DFT results

lithium azide (LiN3) in C2/m, (010) slab, 6.6 Å thick film by r²SCAN → theoretical band-gap energy 4.5 eV
Ni3Sn-type La3Al (0001), 5.4 Å thick film by HSE → theoretical band-gap energy 0.0 eV [lab value: bulk La3Al (P63/mmc): band gap = 0 eV (a metal, no gap)]
LiYbPb, film, in (11-20) orientation,, film thickness ~10 Å by BEEF-vdW (remark: 4f levels left out) → theoretical band-gap energy 0.0 eV
Sc3SiSe in P21/m by HSE → theoretical band-gap energy 0.0 eV
ordered NaSbSe0.5S1.5 in Pm by HSE → theoretical band-gap energy 1.6 eV
CaPt2In in P63/mmc by HSE → theoretical band-gap energy 0.0 eV
Bi5As3Se12 in Pm by r2SCANh → theoretical band-gap energy 1.3 eV
Y3PdAg2 (110) in P4/mmm, 10.0 Å thick film by HSEsol → theoretical band-gap energy 0.0 eV
TiSnPtS4Se2 in Cm by HSE06+D3 → theoretical band-gap energy 1.4 eV
SrMg2V2O8 in R3m by DD-r2SCANH → theoretical band-gap energy 5.5 eV
Cu2RhI6 in R-3 by LDA → theoretical band-gap energy 0.0 eV
CaLa4Te5 (001) in I4/mmm, 16.0 Å thick film by HISS → theoretical band-gap energy 0.0 eV
Ba5Ca in Amm2 by BEEF-vdW → theoretical band-gap energy 0.0 eV
CaCuZnAl (11-20) in R3m, 8.5 Å thick film by r²SCAN → theoretical band-gap energy 0.0 eV
Hf2S3 in C2/m, (010) surface, 21.2 Å film by HSE03 → theoretical band-gap energy 0.0 eV
Rh2Pt in P-3m1 by HSE → theoretical band-gap energy 0.0 eV